Task: estimate the r2SCAN meta-GGA result for BaLuCuFeO5 (P4mm, tetragonal) ([110] axis strained uniaxially by +1.5%) (remark: not the ground state).
Answer: volume per atom 12.8 Å3/atom
Experiment gives unstrained BaLuCuFeO5 (P4mm) a volume of 12.58 Å³/atom (diffraction).

Task: estimate the BEEF-vdW result for NiSeO (P213).
Answer: volume per atom 13.5 Å3/atom